| compound | symmetry | system | method | remark | result | expt. |
|---|---|---|---|---|---|---|
| CdCN<sub>2</sub> | R-3m | - | vdW-DF | - | mean atomic volume 14.3 A^3/atom | volume = 13.10 Å³/atom (diffraction) |
| NbWSi<sub>2</sub>C<sub>4</sub> | P3m1 | - | SG4 | - | heat of formation 0.14 eV/atom | - |
| ordered Sn<sub>0.5</sub>Ge<sub>2.5</sub>C | R3m | - | optB88-vdW | - | mean atomic volume 19.9 A^3/atom | - |
| Hf<sub>2</sub>Ti<sub>2</sub>N<sub>3</sub> | I4/mmm | - | MACE-MPA-0 (machine-learned potential) | - | mean atomic volume 12.2 A^3/atom | - |
| InGa<sub>5</sub>PSb<sub>5</sub> | Pmm2 | - | DFT-PBEsol | - | mean atomic volume 27.9 A^3/atom | - |
| ZrSe<sub>2</sub>I<sub>2</sub> | C2/m | (001) biaxial strain, ε = +2% | HSE06+D3(BJ) | without LO-TO splitting | highest-frequency Γ mode without LO–TO splitting 331 1/cm | - |
| Ti2Cu3Ga | P4/mmm | - | DFT-PBEsol | - | magnetic moment 0.12 μ_B/atom | - |
| CsTlCaBrI<sub>3</sub> | Imm2 | - | DFT (LDA) | - | lowest zone-centre optic mode frequency (negative when imaginary) -36.21 1/cm | - |
| CsAgBr<sub>2</sub> | R-3m | - | PET-OMAD-S (machine-learned potential) | - | heat of formation -1.07 eV/atom | - |
| MnCoZn<sub>4</sub> | P4/mmm | -3% axial strain along [100] at fixed cross-section | DFT-PBEsol | - | magnetic moment 0.41 μ_B/atom | - |
| HfTi<sub>2</sub>Au<sub>2</sub>NiAl<sub>3</sub> | Amm2 | - | DFT-r2SCAN | - | crystallographic density D<sub>x</sub> 9.122 g/cm3; ⟨d<sub>NN</sub>⟩ 2.549 Å; lattice parameter a 3.884 Å; lattice parameter b 11.53 Å; cell length c 6.565 Å; average Au-site bond length (9 nearest neighbors) 2.730 Å | - |
| AlB<sub>5</sub>N<sub>6</sub> | P3m1 | at 5 GPa | DFT-PBEsol | without LO-TO splitting | highest-frequency Γ mode without LO–TO splitting 1261 1/cm | - |
| Ir<sub>3</sub>PtSn<sub>8</sub> | Pm-3m | - | DFT-r2SCAN | - | crystallographic density D<sub>x</sub> 10.99 g/cm3; ⟨d<sub>NN</sub>⟩ 2.759 Å; lattice parameter a 6.384 Å; mean nearest-neighbour (NN) distance of platinum for a coordination number of 8 2.788 Å; mean nearest-neighbour (NN) distance of iridium for a coordination number of 8 2.756 Å | - |
| NaLiS | P4<sub>2</sub>/mmc | - | DFT-PBEsol | - | low-frequency dielectric constant 13.3 | - |
| NbHgI<sub>4</sub> | C2/m | - | r²SCAN+D3(BJ) | - | mean atomic volume 37.6 A^3/atom | - |
| CdPSeO<sub>2</sub> | C2/m | - | HSE06+D3 | - | mean atomic volume 18.9 A^3/atom | - |
| AgCuF<sub>6</sub> | P312 | +2.4% [11-20]/[1-100] shear strain | DFT-PBEsol | - | theoretical energy band gap 0.00 eV | - |
| Li<sub>3</sub>Ta<sub>2</sub>NbO<sub>9</sub> | Cmmm | - | r²SCANh | - | mean atomic volume 12.1 A^3/atom | - |
| MgVO<sub>3</sub> | Cmcm | +1.6% (100) biaxial strain, out-of-plane dimension fixed | mTASK | - | highest spin moment of any atom 1.153 μB | - |
| Tl2H2I3Br | Fmm2 | - | PET-OMat-S (machine-learned potential) | - | heat of formation -0.50 eV/atom | - |
| MgIn<sub>2</sub>GeN<sub>4</sub> | I-42m | - | PBEsol+SOC | - | theoretical E<sub>g</sub>^dir 0.879 eV | - |
| BaNi<sub>2</sub>P<sub>4</sub> | Immm | - | DFT-HSE06 | - | average DOS within approximately ±0.2 eV of the Fermi level 0.188 states/eV per atom | - |
| Sc<sub>2</sub>SnO<sub>5</sub> | Cmc2<sub>1</sub> | - | r²SCAN+rVV10 | - | theoretical E<sub>g</sub>^dir 2.753 eV | - |
| RbKCsTiOF<sub>5</sub> | Imm2 | - | SCAN | - | theoretical E<sub>g</sub>^dir 4.794 eV | - |
| Mn<sub>3</sub>Pt<sub>2</sub> | P4/mmm | uniaxially strained by +2% along [100] | DFT-r2SCAN | not the ground state | average DOS within approximately ±0.2 eV of the Fermi level 0.387 states/eV per atom; spin polarization near E<sub>F</sub> -35.24 %; highest spin moment of any atom 4.197 μB | - |
| CaAg<sub>2</sub>In | Fm-3m | at 6 GPa | DFT (LDA) | - | average DOS within approximately ±0.2 eV of the Fermi level 0.409 states/eV per atom; mean magnitude of the group velocity on the Fermi surface 7.954 10⁵ m/s | - |
| TiS | P6<sub>3</sub>/mmc | - | vdW-DF2 | - | mean atomic volume 16.3 A^3/atom | volume = 15.18 Å³/atom (diffraction) |
| Sr<sub>2</sub>CuN<sub>2</sub> | I4/mmm | - | DFT-PBEsol | - | heat of formation -0.51 eV/atom | - |
| CaAuP | P63/mmc | - | DFT-r2SCAN | - | lowest zone-centre optic mode frequency (negative when imaginary) 57.22 1/cm | - |
| AlIn<sub>2</sub>AuO<sub>6</sub> | P-1 | - | DFT-r2SCAN | - | mean atomic volume 11.3 A^3/atom | - |
| SrPtSi<sub>3</sub> | I4mm | - | mBEEF | - | heat of formation -0.63 eV/atom | - |
| BeHg<sub>2</sub>O<sub>3</sub> | Imm2 | - | MACE-MPA-0+D3(BJ) (machine-learned potential) | - | lowest zone-centre optic mode frequency (negative when imaginary) 27.66 1/cm | - |